1. Pd4PtIn2Al (#55): r2SCAN+rVV10 volume per atom 15.7 Å³ per atom
2. cesium metaborate (#92): r2SCAN+rVV10 volume per atom 18.1 Å³ per atom [experiment: CsBO2 (R-3c): volume = 18.71 Å³/atom (diffraction)]
3. LaNdGa2O6 (#11): DFT-r2SCAN volume per atom 11.7 Å³ per atom
4. GaB4As5 (C2): r2SCAN+rVV10 volume per atom 15.1 Å³ per atom
5. CsRbK2HfO4 (#46): r2SCAN+rVV10 volume per atom 22.8 Å³ per atom
6. Ta3Pd6Hg2 (Immm): r2SCAN+rVV10 volume per atom 16.4 Å³ per atom
7. GaGeTe (P63mc): r2SCAN+D4 volume per atom 27.9 Å³ per atom
8. TlGa5(OH)6F12 (#2): DFT-r2SCAN volume per atom 9.7 Å³ per atom
9. Cs2SiSe4 (C2/m): HSEsol volume per atom 34.9 Å³ per atom [experiment: volume = 35.12 Å³/atom (298 K, diffraction)]
10. Y3CoI3 (#214), spin polarization neglected: r2SCAN+rVV10 volume per atom 30.1 Å³ per atom
11. NiRu2Al3 (Pmma): DFT-r2SCAN volume per atom 12.8 Å³ per atom
12. Ta8Mo4AsSe23 (#8): r2SCAN+rVV10 volume per atom 21.5 Å³ per atom
13. NiCu2Sn4 (C2/m): DFT-r2SCAN volume per atom 18.9 Å³ per atom
14. BaAl2HfO6 (#2): DFT-r2SCAN volume per atom 14.0 Å³ per atom
15. PbHfS3 (R3c): DFT-r2SCAN volume per atom 23.9 Å³ per atom [experiment: PbHfS3 (Pnma): volume = 23.40 Å³/atom (diffraction)]
16. Au2Ti4N3 (P-3m1): DFT-r2SCAN volume per atom 12.1 Å³ per atom
17. magnesium arsenate (#64): DFT-HSE06 volume per atom 10.8 Å³ per atom
18. Rh2Se (Fm-3m): DFT-r2SCAN volume per atom 15.9 Å³ per atom
19. LuYMg2O4F2 (#160): HSE06+D3 volume per atom 12.4 Å³ per atom
20. Mg3FeO4 (#221): r2SCAN+U volume per atom 9.6 Å³ per atom
21. Ti6VZn3Al18 (R-3): DFT-r2SCAN volume per atom 15.2 Å³ per atom
22. Zn47Cr15Zr2N64 (#8): DFT-r2SCAN volume per atom 11.4 Å³ per atom
23. KBa2PCl2 (#186): r2SCAN+rVV10 volume per atom 33.7 Å³ per atom
24. As7I3 (#147): r2SCAN+rVV10 volume per atom 31.9 Å³ per atom